Calculated properties

formula	symmetry	case	functional	remark	result	lab value
IrFeSrP2	I-4m2	-	MACE-MPA-0 (machine-learned potential)	without LO-TO splitting	top optical phonon 332 cm⁻¹	-
Cu3Au-type Ni3Pt	-	-2% biaxial strain in the (110) plane	DFT-PBEsol	-	density of states within about 0.2 eV of the Fermi level 1.590 states/eV per atom; mean Fermi velocity 2.563 10⁵ m/s; spin polarisation near the Fermi level -59.10 %; largest spin moment on one atom 0.701 μB; energy relative to the unstrained cell 13.07 meV/atom; mean in-plane stress, positive in tension -9.056 GPa	-
D019 Ti3Ga	P63/mmc	-	HSE12s	-	volume 16.1 Å³ per atom	volume 16.54 Å³/atom (diffraction)
TiAg4Te4	I-42m	-4.5% biaxial strain in the (110) plane	HISS+SOC	-	volume 28.2 Å³ per atom	-